formula	space group	case	functional	remark	compression modulus [GPa]	experiment
Sb₂Te₃ (antimony telluride)	No. 166	-	PET-OMat-S+D3(BJ) (machine-learned potential)	-	25	bulk modulus = 36.1 GPa (alpha, rhombohedral, powder, equation of state from earlier experiments)
Sn₃Si₅	No. 156	-	PET-MAD-S 1.6 (machine-learned potential)	-	64	-
Mn₂ReSi	No. 225	-	PET-OMat-S (machine-learned potential)	-	272	-
Zn2SSe	P3m1	-	MACE-MPA-0 (machine-learned potential)	-	63	-
Cs₂ReCl₆ (cesium hexachlororhenate)	No. 225	-	RPBE	-	9	-
TiVGe2	Pmm2	-	PBE	-	135	-
Zr₂SrBaO₆	No. 25	-	MACE-MPA-0 (machine-learned potential)	-	143	-
PdCa₂O₂Cl₂	No. 139	-	SevenNet-0 (machine-learned potential)	-	65	-
MgO (magnesium oxide)	No. 136	-	PET-MAD-S 1.6 (machine-learned potential)	-	114	MgO (phase not stated): bulk modulus = 156 GPa (isothermal, Murnaghan fit to 94.1 GPa, diamond anvil compression)
B4SbAs2P	P-42m	-	GFN1-xTB (tight binding)	-	146	-
RuBiO₃	No. 161	-	CHGNet 0.3.0 (machine-learned potential)	doubtful: it relaxed to a cell whose proportions differ from the given one's by over 8%	126	-
MoW₂Si₆	No. 21	-	MACE-MPA-0 (machine-learned potential)	-	303	-
y-yttrium disilicate	-	-	PBE	-	105	Y2Si2O7 (γ, P21/c): bulk modulus = 112 GPa (ceramic)
VBr₂ (vanadium(II) bromide)	No. 164	-	PBE+D3(BJ)	not the ground state	25	bulk modulus = 23.9 GPa
TaRuBa₂O₆	No. 123	-	PBEsol	-	183	-
Sr₆GeN₂S	No. 123	-	PET-MAD-S 1.6 (machine-learned potential)	-	49	-
hcp ruthenium	-	-	r2SCAN	-	340	bulk modulus = 310.6 GPa (single crystal, 298 K, Reuss value from single-crystal elastic constants)
Tl₂As₂HfS₆	No. 147	-	PBE	-	27	-
InTe (indium monotelluride)	No. 187	-	PBE+D3(BJ)	-	24	InTe (I4/mcm): bulk modulus = 28.7 GPa (high-pressure diffraction)
ZrSi7C5Ge3	Pm	-	PET-OMat-S (machine-learned potential)	-	125	-
PtCoSi₄	No. 141	-	MACE-MPA-0 (machine-learned potential)	-	156	-
Ru₃VTa₂Si₃	No. 38	-	SevenNet-0 (machine-learned potential)	-	216	-
WTeO6	P4/mmm	-	MACE-MPA-0 (machine-learned potential)	-	167	-
TiH₂ (titanium hydride)	No. 225	on the lattice of ZrH2	PBE	-	41	TiH2 (I4/mmm): bulk modulus = 142 GPa (powder, synchrotron X-ray diffraction to 90 GPa)